First-principles data

Ga2Th (P6/mmm) was studied in r2SCAN, where its V/N equals 22.2 Å³ per atom. As measured, Ga2Th (P6/mmm) has a volume of 22.17 Å³/atom (diffraction).

barium orthoarsenate (R-3m) was studied in r2SCAN+rVV10, where its computed bandgap energy equals 5.19 eV.

In4Pt4Y (P63/mmc) was studied in r2SCAN, where its B_0 equals 132 GPa.

Within HSE06, TiHf2O6 (P42/mnm) is found to have a net magnetization of 0.00 μB/atom.